Within PBE, ordered Sn0.75Si0.25O2 (R-3) is found to have an electron effective mass m* of 0.18 m0.

Within LDA, In4NPAs2 (Cm) (biaxial ε∥ = +1.6%, (001) plane) is found to have a calculated VBM–CBM gap of 0.00 eV.

titanium disulfide (I-42d) was studied in PBEsol, where its mean atomic volume equals 24.2 Å³ per atom. When TiS2 (C2/m) is measured, the volume is 39.12 Å³/atom (diffraction).

rock-salt HfN (Fm-3m) was studied in revTPSS, where its mean atomic volume equals 11.5 Å³ per atom. Experiment gives it a volume of 11.53 Å³/atom (diffraction).

aluminum nitride (+0.8% uniaxial strain parallel to [0001]) was studied in revPBE, where its calculated VBM–CBM gap equals 4.02 eV. In the lab, unstrained AlN (wurtzite, P63mc) shows a band gap of 6.2 eV (298 K).

Within r2SCAN+rVV10, Pb2SnTiO6 (P4mm) is found to have a mean atomic volume of 13.1 Å³ per atom.

Within PET-OMat-S (machine-learned potential), Ti2TaWAl8 (Imm2) is found to have a mean atomic volume of 15.8 Å³ per atom.

SnGeSeTe (P4mm) (+3% uniaxial strain along [100]) was studied in PBE, where its mean atomic volume equals 30.0 Å³ per atom.

TiGeO4 (Cmmm) (pressure: 5 GPa) was studied in PBE, where its calculated VBM–CBM gap equals 1.34 eV.

Within PBE, cotunnite (lead(II) chloride) (biaxial ε∥ = +0.75%, (010) plane) (remark: doubtful) is found to have an electron effective mass m* of 0.92 m0.

Within PET-MAD-S 1.6 (machine-learned potential), TiSnSe4 (P2/m) (remark: doubtful: it includes the strain energy of another functional's geometry) is found to have a formation energy from the elements of -0.80 eV/atom.

Zr2Ga6C (Fm-3m) was studied in PET-OMat-S (machine-learned potential), where its stiffness matrix element C11 equals 87.40 GPa, its stiffness matrix element C12 equals 91.60 GPa and its stiffness matrix element C44 equals -125.0 GPa.

Within r2SCAN, manganese titanate-II (pressure: 8 GPa) (remark: doubtful) is found to have an electron effective mass m* of 2.13 m0.

Within PBE, Sr2HfZrO6 (P4/mcc) (biaxial ε∥ = -0.75%, (001) plane) is found to have a lattice parameter along the a axis of 5.756 Å, a lattice constant c of 8.405 Å, a crystal density of 6.452 g cm⁻³, an average nearest-neighbor distance ⟨dNN⟩ of 2.195 Å, a shortest Zr–X distance (X in the first shell) of 2.096 Å and a maximum distance from Zr to its first-shell neighbors of 2.101 Å.

As (Pm-3m) was studied in PW91, where its N(E) within ~0.2 eV of EF equals 0.429 states/eV per atom.

PbTiO4 (Cmmm) (+2.4% biaxial strain in the (001) plane) was studied in LDA, where its orientationally averaged effective hole mass (harmonic average) equals 1.821 m0, its E(ε) − E(0) equals 11.58 meV/atom and its average in-plane stress (σxx + σyy)/2 (tensile > 0) equals 6.642 GPa.

Within optB86b-vdW, TaMoS2Te2 (P3m1) ((0001) in-plane biaxial strain of +2.4%, no out-of-plane cell relaxation) is found to have a N(E) within ~0.2 eV of EF of 0.553 states/eV per atom.

Within SCAN, TiBi2FeO6 (C2/m) (remark: doubtful: it includes the strain energy of another functional's geometry) is found to have a formation energy from the elements of -1.74 eV/atom.

Within LAK, RuCo4Si10 (R-3m) (+1.5% uniaxial strain along [0001]) is found to have a N(E) within ~0.4 eV of EF of 0.332 states/eV per atom.

GaAl2As2P (Cm) (uniaxial ε_[100] = +3.6%, ε⊥ = 0) was studied in PET-OMAD-S (machine-learned potential), where its E(ε) − E(0) equals 11.64 meV/atom and its applied uniaxial stress (σ > 0 for tension) equals 4.614 GPa.

Li2NbBiO6 (R3) (biaxial ε∥ = +1.2%, (0001) plane) was studied in HSE06@PBE, where its calculated VBM–CBM gap equals 2.73 eV.

Within r2SCAN, RuMoN2 (R-3m) (pressure: 2 GPa) is found to have a mean atomic volume of 9.8 Å³ per atom.

Ba2ZrHfO6 (P4/mmm) (lattice parameters set to Ba2ZrTiO6 values) was studied in PBE, where its electron effective mass m* equals 0.45 m0.

TiV3Co4Si4 (Pm) was studied in LDA, where its calculated VBM–CBM gap equals 0.00 eV.

ordered Mg0.5Zn0.5O (P3m1) (biaxial ε∥ = +1%, (0001) plane) was studied in PBE, where its frequency of the lowest Γ-point optical mode (negative values denote imaginary frequencies) equals 132.4 cm⁻¹ and its average ε∞ equals 3.793.

Within PET-OMat-S (machine-learned potential), SrEuAl8 (Cmmm) (biaxial ε∥ = -3%, (001) plane) is found to have a mean atomic volume of 21.0 Å³ per atom.

Al3B3N5As (P3m1) was studied in rSCAN (remark: doubtful), where its N(E) within ~0.4 eV of EF equals 0.068 states/eV per atom.

Within PBE, MoSnS4 (P-4m2) (remark: doubtful: it includes the strain energy of another functional's geometry) is found to have a formation energy from the elements of -0.13 eV/atom.

Within r2SCAN, barium hexaboride (Pm-3m) (biaxial ε∥ = +3%, (111) plane) (remark: without LO-TO splitting) is found to have a highest-frequency Γ mode without LO–TO splitting of 1058 cm⁻¹.

Zn3PAs (Cmme) was studied in optB88-vdW, where its N(E) within ~0.2 eV of EF equals 0.199 states/eV per atom.

Within HSE06, BaPbTi2O6 (Pmm2) (biaxial ε∥ = +3%, (100) plane) is found to have a calculated smallest direct gap of 4.082 eV.

Within HSE06@PBE, Cs2InAlCl6 (Fm-3m) is found to have a calculated VBM–CBM gap of 3.48 eV.